Simulation summary

## trigonal In₃Al₂BN₆ (P31m)
DFT-PBEsol results
mass density: 5.707 g/cm^3
mean nearest-neighbour distance: 1.817 Å
lattice parameter a: 5.570 Å
unit-cell parameter c: 5.343 Å
average distance from the B site to its 4 nearest neighbors: 1.675 Å

## T2-phase sodium niobate, (100)-plane biaxial strain: +1%
WC results
remark: doubtful
directionally averaged hole effective mass (harmonic mean): 1.670 m_e

## rhombohedral InGaZnO₄ (IGZO) (R3m), -2% [112̄0] uniaxial strain
PET-MAD-S 1.6 (machine-learned potential) results
mean atomic volume: 11.6 Å3/atom

## Mg3P2 (P-3m1)
SevenNet-0 (machine-learned potential) results
modulus of rigidity (Hill average): 28.65 GPa
modulus of elasticity (Hill average): 75.29 GPa
second-order elastic constant C11: 115.8 GPa
second-order elastic constant C12: 56.22 GPa
second-order elastic constant C13: 41.47 GPa
second-order elastic constant C33: 101.2 GPa

## monoclinic Nb₄SiCN₂ (C2/m), (001)-plane biaxial strain: +4.5%, cell clamped out of plane
SevenNet-0 (machine-learned potential) results
E_strained − E_unstrained: 72.06 meV atom⁻¹
average in-plane stress (tensile positive): 17.23 GPa

## trigonal AlIn₅N₆ (P31m)
RPBE results
theoretical lowest direct bandgap: 0.227 eV

## orthorhombic H₄CoO₂Cl₂ (Immm)
DFT-r2SCAN results
net spin moment: 0.33 μ_B/atom
experiment: H4CoO2Cl2 (C2/m): saturation moment per atom 0.3333 μB (in a saturating field, 4 K, magnetization)

## trigonal Pb₃C₂Ge (P3m1)
DFT-PBE results
near-Fermi-level density of states (DOS, window half-width ≈ 0.4 eV): 0.227 states/eV per atom

## hexagonal Ti₇V (P6̄m2), (0001)-plane biaxial strain: +2%, cell clamped out of plane
DFT-PBEsol results
remark: doubtful
E_strained − E_unstrained: 8.017 meV atom⁻¹

## tetragonal MgAl₂S₂Se₂ (I4₁md), (001)-plane biaxial strain: +2.4%
DFT-PBEsol results
lattice strain perpendicular to the (001) planes: -3.262 %

## rhombohedral PbLa₂ZrO₆ (R32)
DFT-PBE results
directionally averaged hole effective mass (harmonic mean): 2.049 m_e

## monoclinic ordered Hf₀.₇₅Ti₀.₂₅S₂ (P2/m), (001)-plane biaxial strain: +1.5%
GLLB-SC results
directionally averaged hole effective mass (harmonic mean): 0.678 m_e

## Ga2NI (P-6m2)
rVV10 results
near-Fermi-level density of states (DOS, window half-width ≈ 0.2 eV): 0.184 states/eV per atom

## monoclinic HfPtS₄ (P2/m), +0.8% [001] uniaxial strain
PBE+D3(BJ) results
lattice parameter a: 5.606 Å
cell parameter along the b axis: 3.592 Å
unit-cell parameter c: 5.930 Å
mass density: 6.982 g/cm^3
mean nearest-neighbour distance: 2.447 Å
shortest bond length from Pt to its first coordination sphere: 2.418 Å

## monoclinic PtCuAl₂ (P2/m), (001)-plane biaxial strain: +3%
MACE-MPA-0 (machine-learned potential) results
mean atomic volume: 14.8 Å3/atom

## tetragonal InBi (indium bismuthide) (P4/nmm), -2.4% [001] uniaxial strain
DFT-PBE results
remark: without LO-TO splitting
top zone-centre optical mode: 114 cm^-1

## rutile-type ZrO2 (P42/mnm)
DFT-HSE06 results
theoretical electronic band gap: 5.18 eV
experiment: ZrO2 (P21/c): band gap 5.5 eV

## orthorhombic SnS (tin monosulfide) (Imm2), (010)-plane biaxial strain: +2.4%
optB88-vdW results
remark: doubtful
Γ-point frequency of the computational cell's topmost phonon branch: 105.4 cm^-1
E_strained − E_unstrained: 9.757 meV atom⁻¹
average in-plane stress (tensile positive): 2.261 GPa

## tetragonal BaMn₂Sb₂ (I4/mmm), keeping the BaMn₂As₂ lattice
DFT (LDA) results
near-Fermi-level density of states (DOS, window half-width ≈ 0.2 eV): 0.586 states/eV per atom
maximum spin magnetic moment on a single atom: 2.704 Bohr magnetons
experiment: unstrained BaMn2Sb2 (tetragonal ThCr2Si2-type, I4/mmm): ordered moment 3.83 μB (single crystal, for Mn, 6 K, single-crystal neutron diffraction)

## monoclinic Zr₂PtNiSi₄ (Pm)
DFT-PBE results
near-Fermi-level density of states (DOS, window half-width ≈ 0.2 eV): 0.290 states/eV per atom

## Pb2BiTaO6 (P4/mmm)
SevenNet-0 (machine-learned potential) results
enthalpy of formation: -1.56 eV per atom

## tetragonal K₂HgO₂ (I4/mmm), +1% [110] uniaxial strain
DFT-PBE results
theoretical lowest direct bandgap: 2.300 eV

## ZrSi5N8 (Pm)
GLLB-SC results
effective mass of electrons: 1.13 m_e

## H₂FeO₂, two-dimensional (2D) nanosheet, biaxially strained in plane by -0.5%
DFT (LDA) results
work function Φ: 1.43 eV